Computed values

A neutral Al-on-Cu antisite in Ru2CuAl3 (space group P4/mmm) (24-atom cell, from the pure elements) was studied in DFT (PBEsol), where its formation enthalpy equals 0.4 eV.
Nb3V2N5 (space group Cm) was studied in rev-vdW-DF2, where its density of states N(E) averaged over approximately EF ± 0.4 eV equals 0.218 states/eV per atom.
Experiment gives bulk BaZrN2 (P4/nmm) a smallest direct gap of 1.99 eV (298 K, diffuse reflectance). The (100) surface of BaZrN2 (space group P4/nmm) (4.1 Å film) was studied in GW (G0W0@r²SCAN), where its calculated min. direct gap equals 2.882 eV.
Cl incorporated on the O sublattice (ClO) (site 3 of 4) in triclinic Cu₃Nb₂O₈ (space group P1̄) (with 12.5% chlorine) was studied in AM05+U (remark: not the ground state), where its total spin magnetic moment of the cell equals 2 Bohr magnetons and its maximum site-projected spin moment equals 0.724 Bohr magnetons.
A neutral Mo-on-Nb antisite in NbVMo2 (space group Fm-3m) (32-atom cell, from the pure elements) was studied in r2SCAN meta-GGA, where its formation enthalpy equals -0.1 eV.
Within HISS, a (100)-oriented tetragonal MoNi₈ surface (space group I4/mmm) (film thickness 3.7 Å) is found to have a net magnetic moment μ of 0.7 μ_B/atom.
Within DFT (PBEsol), a neutral Si vacancy (VSi) (next to 1 Nb, 5 Si and 4 Ti) in monoclinic HfTiNbSi₆ (space group Cm) (supercell size: 36 atoms) is found to have a density of states N(E) averaged over approximately EF ± 0.4 eV of 0.589 states/eV per atom.
I substituting for S in SnS2 (space group Fd-3m) (1 in 32) was studied in HSE06 hybrid DFT (remark: doubtful), where its ΔE_sub equals 1.0 eV.
a (111)-oriented cubic Mg₂Sc₆O surface (space group Fm3̄m) (film thickness 15.6 Å) was studied in HSE06 hybrid DFT (remark: doubtful: it includes the strain energy of another functional's geometry), where its surface energy σ equals 1.2 J/m2.
A neutral Cu-on-As antisite in Pd2CuAs (space group Fm-3m) (32-atom cell, from the pure elements) was studied in r2SCAN meta-GGA (remark: doubtful), where its formation enthalpy equals 0.1 eV.
a (010)-oriented monoclinic Y₃CoTe surface (space group P2₁/m) (film thickness 9.7 Å) was studied in vdW-DF-cx, where its density of states N(E) averaged over approximately EF ± 0.2 eV equals 0.891 states/eV per atom.
Within r2SCAN meta-GGA, a (110)-oriented monoclinic Sc₄Te₄Se surface (space group C2/m) (film thickness 7.5 Å) is found to have a mean nearest-neighbour distance of 2.693 Å, a slab thickness between the outermost nuclei of 7.627 Å and a min. internuclear distance of 2.550 Å.